DFT-LDA predicts that the Ti-Ni compound Ti₃Ni₅ (Amm2, no. 38) has a density of states within about 0.4 eV of the Fermi level of 0.901 states/eV per atom.
vdW-DF-cx gives copper substituting for silver in Ca-Au-Ag compound Ca₄AuAg₂ (R3̄m, no. 166) (1 in 8) a density of states within about 0.4 eV of the Fermi level of 0.683 states/eV per atom.
r2SCAN meta-GGA predicts that the Sr-Cu-Al compound Sr₃Cu₉Al₂ (C2/m, no. 12) has a density of states within about 0.4 eV of the Fermi level of 0.423 states/eV per atom.
r2SCAN meta-GGA gives the Mg-Y-Co compound MgYCo₄ (F4̄3m, no. 216) a density of states within about 0.4 eV of the Fermi level of 0.907 states/eV per atom, a spin polarisation near the Fermi level of -59.25 % and a largest spin moment on one atom of 1.650 μB. In the lab, it shows an ordered moment of 1 μB (for Co, spontaneous magnetization per Co atom).
OFR2 predicts that a neutral lanthanum-site vacancy in La-Pt-Al compound LaPt₃Al₂ (Cmcm, no. 63) (24-atom cell) has a density of states within about 0.4 eV of the Fermi level of 0.386 states/eV per atom.
TASK gives palladium silver sulfide (PdAgS₄) (P2/c, no. 13) a density of states within about 0.4 eV of the Fermi level of 0.499 states/eV per atom.
DFT (PBEsol) gives a neutral Pd interstitial in Y2PdAu3Ga4 (P-4m2) (30-atom cell) a density of states within about 0.4 eV of the Fermi level of 0.457 states/eV per atom.
DFT (PBEsol) gives a neutral ruthenium-site vacancy in Nb-Ru compound Nb₃Ru (Pm3̄n, no. 223) (32-atom cell) a density of states within about 0.4 eV of the Fermi level of 0.878 states/eV per atom.
vdW-DF2 gives molybdenum substituting for manganese in Ti-W-Mn compound TiW₂Mn (P4/nmm, no. 129) (25% Mo) a density of states within about 0.4 eV of the Fermi level of 0.733 states/eV per atom.
r²SCAN+SOC gives a neutral indium-site vacancy (4-fold site) in Rb-In compound RbIn₄ (I4/mmm, no. 139) (25-atom cell) a density of states within about 0.4 eV of the Fermi level of 0.370 states/eV per atom.
AM05 predicts that fluorite-type Sn₂Pt (Fm3̄m, no. 225) has a density of states within about 0.4 eV of the Fermi level of 0.355 states/eV per atom.
DFT (PBEsol) predicts that the Mn-Ga compound Mn₃Ga (P2₁/m, no. 11) (remark: doubtful) has a density of states within about 0.4 eV of the Fermi level of 1.018 states/eV per atom, a spin polarisation near the Fermi level of 0.17 % and a largest spin moment on one atom of 2.197 μB. Experimentally, Mn3Ga (I4/mmm) has an ordered moment of 3 μB (powder, for Mn, neutron diffraction).